DFT results

Ag5Bi (R32)
functional: PET-OMat-S (machine-learned potential)
bulk elastic modulus: 69 GPa

Sn2GeTeSe5, 2D sheet
functional: DFT-r2SCAN
formation energy from the elements: -0.24 eV per atom

Cd4S2SeTe (Cm)
functional: DFT-r2SCAN
V/N: 28.6 Å³/atom

ZrTa2C3 (Pmmn)
functional: MACE-MPA-0 (machine-learned potential)
V/N: 11.7 Å³/atom

barium silicide (P6/mmm)
functional: DFT-PBE
remark: doubtful: it includes the strain energy of another functional's geometry
formation energy from the elements: -0.30 eV per atom
experiment: BaSi2 (Pnma): formation enthalpy = -140 kJ/mol, or -0.484 eV/atom (powder, Knudsen effusion vapour pressures)

SnGe2 (C2/m)
functional: DFT-r2SCAN
average DOS within approximately ±0.4 eV of the Fermi level: 0.042 states/eV per atom

VPdNi (Imm2), (110) surface, 10.8 Å film
functional: DFT-PBE
electron work function: 4.80 eV

wurtzite gallium mononitride(10-10) (P6_3mc), 5.5 Å film
functional: vdW-DF-cx
surface energy: 1.80 J/m^2

KLiTaNbO6 (R3)
functional: SevenNet-0 (machine-learned potential)
elastic constant C11: 111.2 GPa
elastic constant C12: 63.99 GPa
elastic constant C13: 40.00 GPa
elastic constant C33: 189.0 GPa
elastic constant C44: -143.6 GPa
maximum phonon frequency at Γ (simulation cell): 897.5 cm^-1

YCuOTe (P3m1)
functional: MACE-MPA-0 (machine-learned potential)
V/N: 21.4 Å³/atom

pyrite-type nickel disulphide(110) (Pa-3), 3.9 Å film
functional: revPBE
IP: 5.34 eV

Th2S3-type dititanium trioxide(001) (Pnma), 8.2 Å film
functional: DFT-PBE
theoretical energy band gap: 0.00 eV
experiment: bulk Ti2O3 (corundum, R-3c): band gap = 0.1 eV (earlier experiment)

matlockite-type SrFBr (P4/nmm), (100) surface, 4.2 Å film
functional: DFT-r2SCAN
IP: 7.38 eV

ordered W0.5Mo0.5Ge0.5Si1.5 (P4mm), zinc dopant on a silicon site (Zn_Si) (next to 4 Ge, 4 Mo, 1 Si and 1 W), under +2% of biaxial strain in the (001) plane, 16.7% Zn
functional: DFT (LDA)
a: 3.277 Å
c: 7.938 Å
mean dopant-site bond length (CN = 10): 2.677 Å
relative change in mean atomic volume: 1.453 %

β-gallium sesquioxide(100), 18.2 Å film
functional: RPBE
EA: 4.81 eV
experiment: electron affinity = 4 eV (single crystal, (100) face, photoemission spectroscopy)

Li (Im-3m)
functional: DFT (LDA)
average DOS within approximately ±0.4 eV of the Fermi level: 0.494 states/eV per atom

HfWO4 (P2_1)
functional: PET-MAD-S 1.6 (machine-learned potential)
V/N: 10.9 Å³/atom

half-Heusler MnCoSb, nickel dopant on a cobalt site (Ni_Co), 1 in 8
functional: DFT-PBE
remark: doubtful: the average over energy may be far from the value at the Fermi level itself, and can even change the other way
spin polarisation near the Fermi level: 67.03 %

ordered Cd0.5Hg0.5Te(11-20) (R3m), 4.7 Å film
functional: rSCAN
remark: doubtful: it includes the strain energy of another functional's geometry
surface energy: 0.17 J/m^2

Ti3Sn (Pm-3m), (111) surface, 9.6 Å film
functional: revPBE
remark: doubtful: it includes the strain energy of another functional's geometry
surface energy: 1.36 J/m^2

α-cristobalite germanium(IV) oxide(001), 18.0 Å film
functional: WC
EA: 5.75 eV

LuFe2 (Fd-3m), zinc dopant on an iron site (Zn_Fe), 1 in 16
functional: DFT-PBEsol
a: 7.047 Å
mean dopant-site bond length (CN = 6): 2.547 Å
relative change in mean atomic volume: 1.621 %

InTe (P63/mmc), sheet, 3 layers
functional: r2SCAN+rVV10
EA: 4.10 eV

ScVC2(11-20) (R-3m), 7.7 Å film
functional: PET-OMat-S (machine-learned potential)
surface energy: 2.40 J/m^2